* PbBi2HfO6 in R3: v2-sregTM average electron effective mass 0.90 m0
* In2Se in P63/mmc, at 4 GPa: r²SCAN DOS near EF (about ±0.2 eV) 0.393 states/eV per atom, ΔH relative to Pnnm -52.84 meV atom⁻¹
* chalcopyrite AgGaS2 in I-42d: GLLB-SC average electron effective mass 0.18 m0
* V2MnPd9 in P4/mmm, No. 123: LDA (remark: doubtful: it includes the strain energy of another functional's geometry) enthalpy of formation -0.2 eV/atom
* CuZnO2 in P3m1, No. 156: r²SCAN enthalpy of formation -1.1 eV/atom
* Ag2CdSnSTe3 in P1, No. 1: LDA calculated E_gap 0.0 eV
* Sr4Cr3O10 in I4/mmm, No. 139, +0.8% (001) biaxial strain: r²SCAN (remark: not the ground state) V/N 12 Å3/atom
* C18H8B2N4O4 in P-1, No. 2, at 1 GPa: HSE06+D3(BJ) (remark: doubtful) directional harmonic mean hole mass ⟨1/mh*⟩⁻¹ 1.062 m0
* MgCd3 in Pmmn, on the lattice of MgAg3: r²SCAN average distance from each atom to its closest neighbor 2.886 angstrom, average of the 12 shortest interatomic distances from the Cd site 2.910 angstrom
* VNi2Si in P21/m, at 5 GPa: r²SCAN longest center-to-vertex distance in the Ni coordination polyhedron 2.742 angstrom, volume change -2.206 %
* monoclinic AgCNS, +1.5% strain applied along the [100] axis: evGW0@r2SCAN calculated E_gap 3.9 eV; vs experiment: AgCNS (C2/c): band gap 3.4 eV (powder, nanostructure, diffuse reflectance)
* HgBe4Se2Te3 in R3m, No. 160: MACE-MPA-0+D3(BJ) (machine-learned potential) V/N 22 Å3/atom